DFT results

Within HSEsol, a neutral vacancy on the Ba sublattice (VBa) in barium tin titanium oxide Ba2SnTiO6 in #38 (30-atom host supercell) is found to have a calculated widest gap near the Fermi level of 3.263 eV, a calculated gap between filled and empty levels of 0.000 eV and a largest spin moment on one atom of 0.233 μB. Within HSE06, an isolated sheet of bismuth(III) telluride in #166 (2 monolayers) is found to have a calculated band gap of 0.87 eV. In experiments on Bi2Te3 (rhombohedral tetradymite, R-3m), the band gap is 0.14 eV (film, 10 layers, 300 K, ARPES). A neutral vacancy on the Te sublattice (VTe) in zinc telluride in #216 (32-atom cell, Te-rich growth conditions) was studied in PBEsol, where its defect formation energy equals 3.11 eV. A neutral vacancy on the Ge sublattice (VGe) in GeSi2N4 in #11 (28-atom supercell, referenced to the pure elements) was studied in LDA (remark: doubtful: it includes the strain energy of another functional's geometry), where its defect formation energy equals 9.79 eV. An isolated sheet of indium gallium selenide In3GaSe4 in #6 (2 monolayers) was studied in PBE0@PBE (remark: doubtful), where its electron affinity equals 4.14 eV. Within r2SCAN, the tin germanide Sn3Ge in #9 is found to have a calculated band gap of 0.00 eV. Within PBE+D4, the (100) surface of anti-Ruddlesden-Popper Sr4Sb2O in I4/mmm (4.9 Å film) is found to have an ionization potential of 2.99 eV. Within PBE, lanthanum aluminum germanide in #109 (remark: doubtful) is found to have a density of states within about 0.2 eV of the Fermi level of 0.129 states/eV per atom.